DFT results

ordered Mg0.5Zn0.5Al2Se4 [#216] by DFT-PBEsol => V/N 21.5 Å^3/atom
defect chalcopyrite CdIn2Se4 by DFT-PBE => V/N 30.4 Å^3/atom
Ge3C [#156] by DFT-PBEsol => V/N 17.2 Å^3/atom
MgZn3Sn2Si2O12 [R3] by DFT-PBEsol => V/N 10.2 Å^3/atom
ordered Mg0.5Cd0.5Te0.5Se0.5 [#24] by DFT-PBEsol => V/N 30.3 Å^3/atom
ordered Ge0.5Sn0.25Si0.25O2 [#47] by DFT-PBEsol => V/N 9.7 Å^3/atom
SrCa2AsBr3 [#123] by DFT-PBEsol => V/N 30.5 Å^3/atom
LaTaO4 [#12] by MACE-MPA-0+D3(BJ) (machine-learned potential) => V/N 16.7 Å^3/atom [observed: LaTaO4 (Cmc21): volume 13.72 Å³/atom (diffraction)]
luzonite AlGa3As4 [P-43m] by DFT-PBE => V/N 23.7 Å^3/atom
Pd3PtGe4 [#6] by DFT-PBE => V/N 16.7 Å^3/atom
InAlP2 [Pmc21] by rVV10 => V/N 23.6 Å^3/atom
ordered NiS0.5Se0.5 [#187] by DFT-PBEsol => V/N 13.8 Å^3/atom